Computed values

HfTa2O7 [Cm] was studied in HSE06, where its calculated minimum direct energy gap equals 4.62 eV.
Within HSE06, rhombohedral Cu₃K₃P₂ [R3̄m, no. 166] is found to have a calculated minimum direct energy gap of 2.09 eV.
Within HSE06, chalcopyrite-type ZGP is found to have a calculated minimum direct energy gap of 2.04 eV and a calculated SOC-corrected band gap of 1.87 eV. In experiments on it, the smallest direct gap is 2.37 eV (chalcopyrite, 298 K) and the band gap is 2.2 eV.
tetragonal Na₂S₄TiZn [I4̄, no. 82] was studied in HSE06, where its calculated minimum direct energy gap equals 3.23 eV.
Within HSE06, BaAl2As2 [P63/mmc] is found to have a calculated minimum direct energy gap of 1.02 eV and a calculated SOC-corrected band gap of 0.23 eV.
Within HSE06, KAuO [I4/mmm] is found to have a calculated minimum direct energy gap of 3.03 eV and a calculated SOC-corrected band gap of 2.62 eV.
Within HSE06, gadolinium zirconate pyrochlore is found to have a calculated minimum direct energy gap of 4.71 eV and a calculated SOC-corrected band gap of 4.59 eV.
Within HSE06, Lu2Ti3O7S2 [Cmc21] is found to have a calculated minimum direct energy gap of 1.93 eV, a calculated SOC-corrected band gap of 1.84 eV, a crystallographic density Dx of 5.51 g/cm³ and an E_compound − E_competing phases of 44 meV per atom.
trigonal CaO₆SnTe [P3̄1c, no. 163] was studied in HSE06, where its calculated minimum direct energy gap equals 4.80 eV.
Within HSE06, rhombohedral BaPbF₆ (barium hexafluoroplumbate) [R3̄m, no. 166] is found to have a calculated minimum direct energy gap of 5.32 eV.
Within HSE06, TlTaF8 [P-1] is found to have a calculated minimum direct energy gap of 5.27 eV and a calculated SOC-corrected band gap of 5.25 eV.
Within HSE06, wurtzite-derived zinc antimony nitride is found to have a calculated minimum direct energy gap of 0.89 eV and a calculated SOC-corrected band gap of 0.90 eV. Measurements on Zn2SbN3 (alloy, P63mc) find a band gap of 1.55 eV (film, 4.25 K, near-band-edge photoluminescence).
Within r2SCAN, Sc2Hf3N6 [C2/m] is found to have a calculated minimum direct energy gap of 1.48 eV.
Within HSE06, rhombohedral AcOF (actinium oxyfluoride) [R3̄m, no. 166] is found to have a calculated minimum direct energy gap of 5.88 eV and a calculated SOC-corrected band gap of 5.27 eV.
tetragonal Al₂CaHf₂O₁₂Y₂Zn [I4̄2d, no. 122] was studied in HSEsol, where its calculated minimum direct energy gap equals 6.08 eV, its crystallographic density Dx equals 6.16 g/cm³ and its E_compound − E_competing phases equals 16 meV per atom.
monoclinic CuMoO₈TeV [P2₁/c, no. 14] was studied in HSE06, where its calculated minimum direct energy gap equals 2.40 eV.
Within r2SCAN, tetragonal BeC₂Li₂Si [I4̄2d, no. 122] is found to have a calculated minimum direct energy gap of 1.45 eV.
In3Se3S [P-3m1] was studied in HSE06, where its calculated minimum direct energy gap equals 1.17 eV and its calculated SOC-corrected band gap equals 0.59 eV.
Al2Ge3O9 [P-1] was studied in HSE06, where its calculated minimum direct energy gap equals 4.92 eV.
Within HSE06, monoclinic Ac₂FLa₆NO₁₀ [P2/m, no. 10] is found to have a calculated minimum direct energy gap of 3.67 eV and a calculated SOC-corrected band gap of 3.55 eV.
Within HSE06, monoclinic GaLiN₄Sr₂Zn₂ [P2₁, no. 4] is found to have a calculated minimum direct energy gap of 2.07 eV and a calculated SOC-corrected band gap of 2.07 eV.
triclinic BBi₃Ge₅O₁₈Te [P1, no. 1] was studied in r²SCANh, where its calculated minimum direct energy gap equals 4.67 eV, its crystallographic density Dx equals 5.93 g/cm³ and its E_compound − E_competing phases equals 45 meV per atom.
Cu2CdIn2Se5 [Cm] was studied in HSE06, where its calculated minimum direct energy gap equals 0.60 eV and its calculated SOC-corrected band gap equals 0.56 eV.
Within HSE06, monoclinic GdO₂₄Sc₁₅ [C2, no. 5] is found to have a calculated minimum direct energy gap of 5.65 eV.
monoclinic O₁₂Si₃V₂Y₂ [C2/c, no. 15] was studied in r²SCAN+U+rVV10, where its calculated minimum direct energy gap equals 1.55 eV.
hexagonal Li₂MgO₂ [P6₃/mmc, no. 194] was studied in HSE06, where its calculated minimum direct energy gap equals 5.32 eV.
Within r2SCAN, monoclinic Si (silicon) [C2/m, no. 12] is found to have a calculated minimum direct energy gap of 0.29 eV. In experiments on Si (phase not stated), the smallest direct gap is 3.4 eV (4.2 K, at the Γ point).
orthorhombic F₇In₂Tl [Cmmm, no. 65] was studied in HSE06, where its calculated minimum direct energy gap equals 5.50 eV and its calculated SOC-corrected band gap equals 5.12 eV.
Na2Li4SbAs [I41/amd] was studied in HSE06, where its calculated minimum direct energy gap equals 1.48 eV, its calculated SOC-corrected band gap equals 1.29 eV, its crystallographic density Dx equals 3.12 g/cm³ and its E_compound − E_competing phases equals 32 meV per atom.
Within HSE06, AlGeS [R-3m] is found to have a calculated minimum direct energy gap of 1.01 eV, a calculated SOC-corrected band gap of 0.86 eV, a crystallographic density Dx of 3.06 g/cm³ and an E_compound − E_competing phases of 64 meV per atom.
Within HSE06, monoclinic Ge₂HfO₆ [C2/c, no. 15] is found to have a calculated minimum direct energy gap of 6.00 eV, a crystallographic density Dx of 5.48 g/cm³ and an E_compound − E_competing phases of 25 meV per atom.
tetragonal SrLaAlO₄ (SLAO) [I4mm, no. 107] was studied in HSE06, where its calculated minimum direct energy gap equals 4.77 eV and its calculated SOC-corrected band gap equals 4.53 eV.